Simulation summary

HSE06+D3 run on C6F4I2 (P2_1/c), +2% biaxial strain in the (001) plane finished: lattice constant a = 8.309 Å, lattice constant b = 6.180 Å, lattice constant c = 9.007 Å, density = 2.950 g/cm³, mean distance to the nearest neighbour = 1.466 Å, shortest distance from F to its first shell of neighbours = 1.336 Å; vs measured: C6F4I2 (P21/c): a = 6.219, b = 11.617, c = 5.788 Å (180 K, X-ray diffraction, on the paper's own axes)
MACE-MPA-0 (machine-learned potential) run on Ta8Ru3Cu5 (P4mm) finished: volume = 15.4 Å³ per atom
LDA run on Cs4RbCuSb2 (R-3m), +1% uniaxial strain along [1-100] (remark: doubtful: the gap is so narrow that the bands may be inverted) finished: electron effective mass = 0.16 electron masses
HSE06 run on yttrium manganese palladium phosphide YMnPdP2 (I-4m2), on the lattice of YMnNiP2 finished: calculated band gap = 0.00 eV
PET-OMAD-S (machine-learned potential) run on intermetallic Sc8Au6CdIn (C2/m) finished: formation energy = -0.73 eV per atom
v2-sregTM run on Ta2N (P-31m) finished: density of states within about 0.2 eV of the Fermi level = 0.340 states/eV per atom
r2SCAN run on intermetallic AlW5 (C2/m) finished: volume = 15.7 Å³ per atom
HSE06 run on sodium lithium manganese sulfide NaLiMnS2 (Cm) finished: bulk modulus = 39 GPa
PBEsol run on Cr4Fe3Ni (P-4m2) (remark: doubtful) finished: density of states within about 0.2 eV of the Fermi level = 1.090 states/eV per atom, spin polarisation near the Fermi level = -10.60 %, largest spin moment on one atom = 0.564 μB
HSE06 run on titanium vanadium molybdenum oxide TiVMo2O6 (R3), +2% uniaxial strain along [0001], other dimensions held (remark: doubtful) finished: largest spin moment on one atom = 2.090 μB
MEAM (force field) run on intermetallic MnFe3Ni12 (P4/mmm), -0.5% uniaxial strain along [110] finished: energy relative to the unstrained cell = 0.213 meV/atom, uniaxial stress, positive in tension = -1.224 GPa
AM05 run on Ba4SrCdN2Bi2 (Cmmm) finished: volume = 30.0 Å³ per atom
PET-MAD-S 1.6 (machine-learned potential) run on silver cadmium aluminum selenide AgCd2AlSe4 (Amm2) finished: energy relative to the I-42m order = 93.22 meV/atom
r2SCAN run on intermetallic Ru3Ni2Cu (P4mm) finished: lattice constant a = 2.633 Å, lattice constant c = 10.70 Å, density = 10.84 g/cm³, mean distance to the nearest neighbour = 2.545 Å, shortest distance from Ni to its first shell of neighbours = 2.478 Å, longest distance from Ni to its first shell of neighbours = 2.633 Å
PBEsol run on molybdenum manganese arsenide MoMnAs (P4/nmm) (remark: not the ground state) finished: volume = 14.9 Å³ per atom
LDA run on Al5P4As (R-3m) finished: density of states within about 0.2 eV of the Fermi level = 0.317 states/eV per atom